Calculated properties

| Formula | Space group | Case | expt. | Method | Result |
|---|---|---|---|---|---|
| rock-salt YP | Fm-3m | - | formation enthalpy -73.7 kcal/mol (NaCl type) | r²SCAN+rVV10 | formation energy from the elements -1.9 eV atom⁻¹ |
| negatively charged NV center in diamond with a cap germanium atom at a strain of (+1.2, +1.2, 0)% | - | - | - | PBE (216 sites) | D value 1867 MHz; ¹³C isotropic hyperfine constant a at the C1 site 119 MHz |
| (10-11)-oriented Be1 Si1 Sr1 surface | P6₃/mmc, no. 194 | - | - | DFT-PBE | specific surface energy 1.0 J m⁻² |
| (100)-oriented Be1 Pt2 surface | Fm-3m, no. 225 | - | - | DFT-PBE | specific surface energy 1.6 J m⁻² |
| (0001)-oriented hcp aluminum surface | - | - | Al (Fm-3m): mean surface energy 1.08 J/m² (solid at melting point) | DFT-r2SCAN | specific surface energy 0.8 J m⁻² |
| (100)-oriented P1 S1 Sc1 surface | Pnma, no. 62 | - | - | DFT-r2SCAN | specific surface energy 0.4 J m⁻² |
| VOF3 | Cc | compare: structure | VOF3 (P21/c): volume 13.02 Å³/atom (183 K, diffraction) | DFT (LDA) | V0 (LDA) 11.38 Å³/atom; E_form calculated within the LDA -2.819 eV atom⁻¹ |
| delta-yttrium dihydride | - | - | formation enthalpy -54 kcal/mol, or -0.781 eV/atom (298.15 K) | DFT-r2SCAN | formation energy from the elements -0.8 eV atom⁻¹ |
| Rh/Ru/Ir(111) surface strained by −1% and held at 50 °C | - | - | - | RPBE harmonic vibrations | M–CO stretching frequency of atop CO 472 1/cm |
| (100)-oriented Ba1 K1 Pt4 surface | F-43m, no. 216 | - | - | DFT-PBE | specific surface energy 0.9 J m⁻² |
| BiCl₃ (bismuth chloride) | P-3, no. 147 | - | BiCl3 (Pna21): volume 27.58 Å³/atom (diffraction) | HSE06+D3 | average volume per atom 26 Å³/atom |
| MoC on 1.8 nm HfO2 and 0.4 nm SiO2, oxygen plane with 3 N | - | - | - | DFT-PBE | work per unit area to separate the interface into two free surfaces 6.05 J m⁻² |